Simulation summary

PBE0@PBE gives the (11-20) surface of GaP (R-3m) (7.8 Å film) an E_vac − E_CBM of 3.59 eV. In the lab, GaP (F-43m) shows an electron affinity of 4 eV (300 K).
LDA predicts that CoNiSi4 (R-3m) has an enthalpy of formation of -0.58 eV per atom.
r²SCAN predicts that As substituting for Si (next to 1 Ge, 4 Si, 3 V and 2 W) in VW3Ge2Si6 (C2/m) (1 in 18) has a N(E) within ~0.4 eV of E_F of 0.220 states/eV per atom.
HSE06@PBE gives a free-standing 2D crystal of MoS2Se2W (Pm, #6) (1-layer) a theoretical minimum direct energy gap of 2.133 eV. In experiments on MoS2Se2W (alloy, P63/mmc), the optical gap is 1.74 eV (nanostructure, UV-Vis absorbance).